Calculated properties

At the HSEsol level, hexagonal Fe-Sn compound Fe₃Sn (space group P6₃/mmc) shows a magnetic moment of 2.13 μB/atom. Experiment gives Fe3Sn (P63/mmc) a net moment of 1.7 μB/atom (at 2 K, by SQUID magnetometry, on a single crystal).
According to DFT-r2SCAN, tetragonal Mn-Ir-Al compound MnIr₄Al₅ (space group P4/mmm) (on the lattice of MnCo4Al5) has a magnetic moment of 0.13 μB/atom.
At the DFT (LDA) level, trigonal Co-Cu-In compound Co₃CuIn₄ (space group P3m1) shows a magnetic moment of 0.57 μB/atom.
At the r²SCAN+rVV10 level, trigonal VW₂Se₄Te₂ (space group P3m1) (on the lattice of TaW2Se4Te2) shows a magnetic moment of 0.11 μB/atom.
According to WC, cubic chromium bismuth oxide (CrBiO₃) (space group Pm3̄m) (on the lattice of TiBiO3) has a magnetic moment of 0.58 μB/atom. In the lab, unstrained CrBiO3 (C2/c) shows a saturation moment per atom of 0.01 μB (in a saturating field, approximate weak net moment of antiferromagnet, below 120 K).
According to DFT-r2SCAN, tetragonal chromium tantalum fluoride (CrTaF₆) (space group P4/mmm) (P4/mmm order with 33% unlike pairs) has a magnetic moment of 0.25 μB/atom.
According to r²SCAN-L, orthorhombic Mo-Co-Rh compound Mo₂Co₅Rh (space group Amm2) has a magnetic moment of 0.28 μB/atom.
According to DFT-PBEsol, hexagonal sodium iron hydride (NaFeH₃) (space group P6₃/mmc) (spins up-down-up-down) has a magnetic moment of 0.00 μB/atom.
At the DFT-PBEsol level, rhombohedral Ir-Co compound Ir₂Co₅ (space group R3̄m) (+2.25% biaxial strain in the (0001) plane) shows a magnetic moment of 1.26 μB/atom.
According to HISS, rhombohedral manganese iron gallium sulfide (Mn₂Fe₃GaS₈) (space group R3̄m) has a magnetic moment of 0.93 μB/atom.
According to OFR2, orthorhombic Pt-Co-Ni-Al compound PtCoNi₂Al₄ (space group Amm2) has a magnetic moment of 0.08 μB/atom.
At the LDA (VWN) level, L12-ordered CoPt₃ (+0.5% uniaxial strain along [001]) shows a magnetic moment of 0.68 μB/atom. Experiment gives unstrained Co0.25Pt0.75 (Pm-3m) a saturation moment per atom of 0.7 μB.
According to DFT-PBEsol, NaCuPS4 (space group I-4) (remark: doubtful: the smearing may have much effect on the result) has a magnetic moment of 0.11 μB/atom.
At the DFT-HSE06 level, tetragonal erbium silver sulfide (ErAgS₂) (space group I4₁md) shows a magnetic moment of 0.75 μB/atom.
At the vdW-DF2 level, LiFeBr2I2 (space group C2) (+0.75% biaxial strain in the (001) plane) shows a magnetic moment of 0.00 μB/atom.
According to v2-sregTM, rhombohedral cobalt silicide (Co₃Si₂) (space group R3̄m) has a magnetic moment of 0.24 μB/atom.